Task: estimate the PBEsol result for monoclinic ordered InAs₀.₇₅Sb₀.₂₅ (space group Cm, monoclinic).
Answer: volume 29.7 Å³ per atom

Q: What does PBEsol give for In6PAs5 (space group P3m1) (+1.2% biaxial strain in the (0001) plane)?
A: The energy relative to the unstrained cell is 2.649 meV/atom and the mean in-plane stress, positive in tension is 1.279 GPa.

Task: estimate the r2SCAN+D3(BJ)-ATM result for monoclinic ordered RuCl₁.₅Br₁.₅ (space group Pm, monoclinic) (+1% biaxial strain in the (001) plane) (remark: doubtful).
Answer: density of states within about 0.4 eV of the Fermi level 0.577 states/eV per atom

Task: estimate the bond-order (force field) result for Cd2SeTe (space group R3m) (-2.4% biaxial strain in the (0001) plane) (remark: without LO-TO splitting).
Answer: highest zone-center phonon 221 cm⁻¹

Task: estimate the PBEsol result for monoclinic GeZrO₄ (space group P2₁/m, monoclinic) (+2% uniaxial strain along [010], other dimensions held) (remark: doubtful).
Answer: hole mass (harmonic mean over directions) 2.829 m_e

Task: estimate the PBEsol result for tetragonal HfSe₂ (space group P4₂/nmc, tetragonal).
Answer: lowest optical phonon at the zone centre (negative if imaginary) -40.20 cm⁻¹

Task: estimate the PBE result for rutile RuO₂ (at 3 GPa).
Answer: volume 10.5 Å³ per atom
In the lab, RuO2 (P42/mnm) at ambient pressure shows a volume of 10.45 Å³/atom (diffraction).

Task: estimate the PBE result for tetragonal TiSrO₃ (-2% biaxial strain in the (001) plane).
Answer: lattice constant a 5.453 Å, lattice constant c 8.025 Å, density 5.108 g/cm³, mean distance to the nearest neighbour 2.091 Å, shortest distance from Sr to its first shell of neighbours 2.613 Å and longest distance from Sr to its first shell of neighbours 2.964 Å
In experiments on unstrained TiSrO3 (phase not stated), the density is 5110 kg/m³ (single crystal, cubic m3m). In experiments on unstrained TiSrO3 (tetragonal, I4/mcm), a = 5.51, c = 7.798 Å (below 105 K).

Q: What does GFN1-xTB (tight binding) give for fcc Pt?
A: The elastic constant C11 is 197.9 GPa, the elastic constant C12 is 190.9 GPa and the elastic constant C44 is -22.99 GPa.
When Pt (Fm-3m) is measured, the C11 is 346.7 GPa (fcc, 298 K), the C12 is 250.7 GPa (single crystal, 300 K) and the C44 is 76.5 GPa (fcc).

Task: estimate the HSE06@PBE result for alpha-Ga₂O₃ (space group R-3c, rhombohedral) (at 3 GPa).
Answer: theoretical smallest direct gap 4.403 eV
As measured, Ga2O3 (α (corundum), R-3c) at ambient pressure has a smallest direct gap of 5.3 eV.

Task: estimate the PET-OMat-S (machine-learned potential) result for monoclinic AlInSc₄N₆ (space group C2/m, monoclinic) (+1% uniaxial strain along [001]).
Answer: volume 11.3 Å³ per atom

Q: What does WC give for cubic CrNdO₃ (space group Pm-3m, cubic) (remark: not the ground state)?
A: The magnetic moment is 1.20 μB per atom.